Computed values

HSE06 run on YRh2B2C in I4/mmm finished: cell volume per atom = 12.1 A^3/atom
r2SCAN run on Cs2PoI6 in Fm-3m finished: cell volume per atom = 48.0 A^3/atom [experiment: volume 45.52 Å³/atom (diffraction)]
PBEsol run on Ge2Si7C in Imm2 finished: cell volume per atom = 18.4 A^3/atom
PBEsol run on Ga3NAs2 in I-4m2, +0.8% biaxial strain in the (001) plane finished: cell volume per atom = 18.5 A^3/atom
r2SCAN run on Sc2PSe in Pmmn finished: cell volume per atom = 19.6 A^3/atom
PBEsol run on Ba5Ga5Cd in P-6m2 finished: cell volume per atom = 30.5 A^3/atom
PBEsol run on Sn3Bi4 in P-43m, at a pressure of 2 GPa finished: cell volume per atom = 34.5 A^3/atom
PET-OMAD-S (machine-learned potential) run on B5PBi2Sb2 in Imm2 finished: cell volume per atom = 17.2 A^3/atom
r2SCAN+D3(BJ) run on Hf2Zr3Se4Te6 in Cm, uniaxially strained by -1.5% along [100] finished: cell volume per atom = 28.6 A^3/atom
AM05 run on NiAs-type NbS finished: cell volume per atom = 15.1 A^3/atom [experiment: volume 15.42 Å³/atom (diffraction)]
PET-MAD-S 1.6 (machine-learned potential) run on Sr3SnS4 in Pm-3m finished: cell volume per atom = 26.9 A^3/atom
PET-OMat-S (machine-learned potential) run on ZrTiPd2Si2 in P-4m2, 67% unlike-species pairs, P-4m2 ordering finished: cell volume per atom = 18.4 A^3/atom
PBEsol run on Co2Pd4Ni3 in C2/m finished: cell volume per atom = 12.4 A^3/atom
MS-PBEl run on RbCo2Se2 in I4/mmm (remark: doubtful: it relaxed to a cell whose proportions differ from the given one's by over 8%) finished: cell volume per atom = 22.7 A^3/atom
r2SCAN run on SnGe2SeTe2 in Cm, uniaxially strained by -0.75% along [010] finished: cell volume per atom = 28.3 A^3/atom
PBEsol run on GeSi4C2 in R3m, ε_biax = +0.5% in the (0001) plane finished: cell volume per atom = 14.2 A^3/atom